[r²SCAN] PbSe2 (P42/mnm): formation energy = 0.03 eV/atom
[GGA-PBE] gamma-TiAl, at a pressure of 2 GPa (remark: without LO-TO splitting): highest zone-center phonon = 309 cm-1
[r²SCAN] AuGa2 (Fm-3m), at a pressure of 5 GPa: volume = 18.0 Å³/atom [experimental value: AuGa2 (Fm-3m) at ambient pressure: volume 18.57 Å³/atom (diffraction)]
[GFN1-xTB (tight binding)] ordered Ge0.5Si0.5C (P-4m2), under biaxial strain of +1% in the (100) plane: theoretical smallest direct gap = 3.087 eV
[rev-vdW-DF2] Ge5Si (P3m1), under biaxial strain of +1.5% in the (11-20) plane: energy relative to the unstrained cell = 4.513 meV/atom, mean in-plane stress, positive in tension = 2.043 GPa
[PBE+D3] rock-salt CdO (remark: doubtful): density of states within about 0.4 eV of the Fermi level = 0.044 states/eV per atom
[GGA-PBE] altaite (PbTe), under biaxial strain of +0.5% in the (001) plane: energy relative to the unstrained cell = 0.565 meV/atom, mean in-plane stress, positive in tension = 0.546 GPa
[PET-MAD-S 1.6 (machine-learned potential)] HgZnS2 (P3m1): bulk modulus = 63 GPa
[vdW-DF2] ZrTaSi (Ima2): volume = 18.5 Å³/atom
[r²SCAN] VNbCN (P3m1): resistivity at 300 K = 28.9 μΩ cm
[r2SCANh] 2H-AlN: theoretical band gap = 5.58 eV [experimental value: band gap 6.02 eV]
[SevenNet-0 (machine-learned potential)] TiHfCN (P4/mmm): volume = 11.1 Å³/atom
[PBE0] Zn2SeTe (P-4m2), +3% uniaxial strain along [001]: theoretical band gap = 2.31 eV [experimental value: unstrained ZnSe0.5Te0.5 (alloy, F-43m): band gap 2.3 eV]
[r²SCAN] fcc Ca (Fm-3m), under biaxial strain of -1% in the (111) plane (remark: doubtful): electron-phonon coupling constant λ = 0.125
[GGA-PBEsol] IrPtNiAl3 (P4mm): density of states within about 0.2 eV of the Fermi level = 0.314 states/eV per atom, shear modulus (Hill average) = 75.13 GPa, Young's modulus (Hill average) = 200.9 GPa, elastic constant C11 = 287.5 GPa, elastic constant C12 = 151.3 GPa, elastic constant C13 = 186.6 GPa
[r²SCAN] LaI (P63/mmc): volume = 33.5 Å³/atom [experimental value: volume 32.46 Å³/atom (diffraction)]